First-principles data

| formula | symmetry | system | theory | remark | result | measured |
|---|---|---|---|---|---|---|
| monoclinic indium gallium aluminum nitride InGa<sub>6</sub>AlN<sub>8</sub> | Pm, monoclinic | -1% equibiaxial strain in (010) | PET-OMat-S (machine-learned potential) | - | volume per atom 12 Å³ per atom | - |
| HfSi3C4 | P3m1 | at 10 GPa | LAK | doubtful | effective mass of electrons 0.85 m_0 | - |
| Co2GeSi | P21/m | on the lattice of Pd2GeSi | GGA-PBEsol | - | calculated band gap 0.0 eV | - |
| MgZn2O3 | P3m1 | P3m1 order with 17% unlike pairs | MACE-MPA-0+D3(BJ) (machine-learned potential) | - | energy relative to the P3m1 ordering with 33% unlike pairs 1.736 meV atom⁻¹ | - |
| rhombohedral intermetallic TaNbCo<sub>4</sub> | R-3m, rhombohedral | +3% equibiaxial strain in (0001) | GGA-PBEsol | doubtful | strain energy 30.94 meV atom⁻¹ | - |
| SnC | Cm | - | PW91 | doubtful: it includes the strain energy of another functional's geometry | enthalpy of formation 0.9 eV/atom | - |
| CdAgPO4 | Cmcm | -1.5% biaxial strain in the (001) plane, other dimensions held | HSE06@PBE | - | calculated lowest direct band-gap energy E<sub>dir</sub> 3.728 eV | - |
| NaCl-type GaAs | - | - | PET-OMat-S (machine-learned potential) | - | volume per atom 20 Å³ per atom | GaAs (F-43m): volume = 22.59 Å³/atom (diffraction) |
| orthorhombic Br1 F3 | Cmc2<sub>1</sub>, orthorhombic | +1% uniaxial strain parallel to [001] | HSE06@PBE | - | calculated lowest direct band-gap energy E<sub>dir</sub> 4.285 eV | - |
| monoclinic La1 O8 P3 | Cm, monoclinic | - | MACE-MPA-0 (machine-learned potential) | - | enthalpy of formation -2.3 eV/atom | - |
| orthorhombic C1 Hf2 N2 Nb1 | Imm2, orthorhombic | - | PET-OMAD-S (machine-learned potential) | - | Hill shear modulus 159.1 GPa; Young's modulus E in the Hill approximation 397.0 GPa; Poisson's ratio ν<sub>H</sub> in the Hill approximation 0.248; polycrystalline longitudinal sound velocity 6.300 km s⁻¹; polycrystalline transverse sound velocity 3.648 km s⁻¹; Debye temperature from elastic constants 536.5 K | - |
| CdMn2Te3 | P3m1 | -2% uniaxial strain along [0001] | GGA-PBE | - | average transverse strain 0.712 % | - |
| tetragonal intermetallic BaMnSn<sub>2</sub> | I4/mmm, tetragonal | - | PET-OMat-S (machine-learned potential) | - | enthalpy of formation -0.2 eV/atom | - |
| rhombohedral intermetallic NiPt | R-3m, rhombohedral | - | r2SCAN meta-GGA | - | density of states within about 0.2 eV of the Fermi energy 0.643 states/eV per atom; Fermi velocity averaged over the Fermi surface 5.467 10⁵ m/s; spin polarization near E<sub>F</sub> -46.35 %; highest spin magnetic moment among all atomic sites 0.931 μ_B | Ni0.5Pt0.5 (alloy, Fm-3m): ordered moment = 0.28 μB (for Ni, magnetic diffuse neutron scattering) |
| AlB2-type TiB2 | P6/mmm | - | rSCAN | - | volume per atom 8 Å³ per atom | volume = 8.55 Å³/atom (diffraction) |
| B6N5P | P-6m2 | - | SevenNet-l3i5 (machine-learned potential) | doubtful: it includes the strain energy of another functional's geometry | enthalpy of formation -0.5 eV/atom | - |
| Al1 Br1 Cu1 P1 | - | two-dimensional (2D) nanosheet | GGA-PBE | doubtful | E<sub>vac</sub> − E<sub>F</sub> 4.4 eV | - |
| rock-salt RbCl | Fm-3m | -1.5% biaxial strain in the (001) plane | r2SCAN meta-GGA | - | calculated lowest direct band-gap energy E<sub>dir</sub> 5.733 eV | unstrained RbCl (rock salt, Fm-3m): band gap = 8.5 eV (mostly low-temperature values) |
| orthorhombic potassium bismuth hafnium oxide KBiHf<sub>2</sub>O<sub>6</sub> | Amm2, orthorhombic | external pressure of 8 GPa | revPBE | - | calculated band gap 3.8 eV | - |
| tetragonal yttrium niobium oxide YNbO<sub>4</sub> | P-4m2, tetragonal | - | SevenNet-0 (machine-learned potential) | - | volume per atom 12 Å³ per atom | YNbO4 (C2/c): volume = 12.22 Å³/atom (diffraction) |
| orthorhombic lead zirconium titanium oxide Pb<sub>2</sub>ZrTiO<sub>6</sub> | Amm2, orthorhombic | +2% [100] uniaxial strain, lateral dimensions fixed | SevenNet-l3i5 (machine-learned potential) | - | strain energy 3.375 meV atom⁻¹; uniaxial stress (+ tensile, − compressive) 3.659 GPa | - |
| 1T-HfS<sub>2</sub> | P-3m1, trigonal | -1.5% equibiaxial strain in (0001) | PBE0 | - | calculated lowest direct band-gap energy E<sub>dir</sub> 3.442 eV | - |
| tetragonal Ba1 Ge1 K2 O4 | I-4, tetragonal | external pressure of 6 GPa | GGA-PBEsol | - | mass density 4.342 g/cm³; ⟨d<sub>NN</sub>⟩ 2.085 angstrom; minimum first-shell distance around Ge 1.765 angstrom; longest center-to-vertex distance in the Ge coordination polyhedron 1.765 angstrom; ΔV/V -15.61 % | - |
| rhombohedral intermetallic Li<sub>4</sub>CuInSn<sub>2</sub> | R-3m, rhombohedral | - | GGA-PBE | - | volume per atom 18 Å³ per atom | - |
| orthorhombic barium hafnium titanium oxide BaHfTi<sub>2</sub>O<sub>7</sub> | Imma, orthorhombic | - | GGA-PBEsol | - | effective mass of electrons 1.01 m_0 | - |
| monoclinic Ge1 Hf2 O8 Si1 | Pm, monoclinic | - | GGA-PBEsol | - | Ge-site bond length averaged over the 6 nearest neighbours 1.927 angstrom | - |
| monoclinic Ge8 S1 Se3 Te4 | Pm, monoclinic | +1.6% uniaxial strain parallel to [010] | rev-vdW-DF2 | - | hole conductivity effective mass (directional harmonic mean) 0.323 m_0; strain energy 0.875 meV atom⁻¹; uniaxial stress (+ tensile, − compressive) 0.732 GPa | - |
| LiO | P-62m | - | GGA-PBE | - | hole conductivity effective mass (directional harmonic mean) 1.533 m_0 | - |
| orthorhombic strontium titanium oxide SrTiO<sub>3</sub> | Amm2, orthorhombic | - | DFT-LDA | - | volume per atom 11 Å³ per atom | SrTiO3 (Pm-3m): volume = 11.85 Å³/atom (diffraction) |
| monoclinic tungsten molybdenum nitride WMo<sub>5</sub>N<sub>6</sub> | C2/m, monoclinic | - | PET-OMAD-S (machine-learned potential) | - | bulk modulus K 349 GPa | - |
| tetragonal tungsten germanide WGe<sub>2</sub> | I4/mmm, tetragonal | -0.5% equibiaxial strain in (100) | PBE+SOC | - | density of states within about 0.2 eV of the Fermi energy 0.266 states/eV per atom; Fermi velocity averaged over the Fermi surface 4.523 10⁵ m/s | - |
| tetragonal intermetallic Fe<sub>2</sub>CoAl | P4/mmm, tetragonal | - | GGA-PBE | - | net magnetization 1.5 Bohr magnetons per atom | - |